formula; space group; system; functional; E_form [eV/atom]; expt.
3C-silver; -; -; r2SCAN; 0.00; -
Cu5Ge2; #63; -; r2SCAN; 0.07; -
Li3YCu8; #156; -; r2SCAN; -0.10; -
2H-AgGaO2; P63/mmc; -; r2SCAN; -1.42; -
K4BaNb5O15; #12; -; r2SCAN; -2.86; -
Zr26NbP27; #225; -; r2SCAN; -1.48; -
Dy2Nb3Si4; #14; -; r2SCAN; -0.88; -
AgCd2GaSe4; Cm; -; HSE06+D3; -0.56; -
ReCd11As24; C222; -; r2SCAN; -0.04; -
ScMg2Au3; #164; -; r2SCAN; -0.72; -
Mn5Cd2Si; I4/mmm; -; r2SCAN; -0.05; -
Ag18Bi5WSe18; #143; -; r2SCAN+rVV10; -0.14; -
La2Ti3O9; #12; -; r2SCAN+rVV10; -3.60; -
FeAl2O4 (iron aluminate); #141; -; r2SCAN; -2.72; FeAl2O4 (Fd-3m): formation enthalpy -1951 kJ/mol, or -2.888 eV/atom (298.15 K, assessed experimental thermochemistry)
Sr4Bi3; #220; -; PBEsol; -0.93; -
Ba4Y2O7; #14; -; r2SCAN; -3.12; -
delta′-NbN; P63/mmc; -; PBEsol; -1.31; NbN (phase not stated): formation enthalpy -237.7 kJ/mol, or -1.232 eV/atom (298 K)
Sc2TeSe2; #71; -; HSE06+D3; -1.76; -
TiNb2Te6; #12; -; r2SCAN+D4; -0.62; -
AgHf12Sn3O32; #1; -; r2SCAN; -3.13; -
Zn2Al2O5; #160; -; r2SCAN; -2.48; -
MoAs2 (molybdenum diarsenide); #12; without spin polarization; r2SCAN+rVV10; -0.30; -
HT-TbTiGe; -; -; r2SCAN; -0.81; -
Nb4N5; I4/m; -; r2SCAN; -1.24; -